Simulation summary

| compound | space group | experimental value | method | remark | result |
|---|---|---|---|---|---|
| normal spinel Mg2TiO4 | Fd-3m | - | PBE0 | - | volume per atom 10 Å³ per atom |
| CsNbMoO6 | Ima2 | - | r2SCAN | - | E_f -2.5 eV per atom |
| triclinic K2PdClF3 | P1, triclinic | - | HSE06 | - | theoretical bandgap energy 3.8 eV |
| Cs2TlCuF6 | Fm-3m | - | r2SCAN | - | maximum on-site magnetic moment 1.12 μ_B; Js 0.00 T; min(E_non-FM) − EFM -56 meV per magnetic atom |
| Sc3P | Pnma | - | r2SCAN | - | E_f -0.9 eV per atom |
| orthorhombic Ca2WPN5 | Pmc21, orthorhombic | - | G0W0@r2SCAN | - | theoretical Eg,dir − Eg (G0W0, no excitonic effects) 0.04 eV |
| rhombohedral La2NiCoO6 | R-3, rhombohedral | - | r2SCAN+U | - | crystal density 7.12 g/cm3; energy above the convex hull of competing phases -12 meV atom⁻¹ |
| orthorhombic RbFeO(SO4) | Pna21, orthorhombic | - | r2SCAN | - | maximum on-site magnetic moment 3.66 μ_B; Js 0.00 T; min(E_non-FM) − EFM -268 meV per magnetic atom |
| monoclinic K2Tl4(CO3)3 | Cm, monoclinic | - | r2SCAN | - | volume per atom 19 Å³ per atom |
| orthorhombic Hf2ICl5 | Amm2, orthorhombic | - | r2SCAN+rVV10 | - | chain–chain binding energy E_bind 115 meV/Å |
| cubic silicon dioxide | I-43m, cubic | SiO2 (P3221): volume = 12.56 Å³/atom (diffraction) | PBE | - | volume per atom 19 Å³ per atom |
| monoclinic Mn2Si2O7 | C2/m, monoclinic | - | r2SCAN+U+rVV10 | - | theoretical bandgap energy 1.9 eV |
| Sm2Zn6As7 | R-3m | - | r2SCAN | 4f levels left out | theoretical bandgap energy 0.0 eV |
| BaMgF4 | Cmc21 | - | r2SCAN | - | ion-clamped dielectric constant (r²SCAN) 2.23 |
| tetragonal V3Ni2Al13 | I4/mmm, tetragonal | - | r2SCAN | - | volume per atom 15 Å³ per atom |
| triclinic VICl2 | P-1, triclinic | - | r2SCAN+U | - | crystal density 3.43 g/cm3 |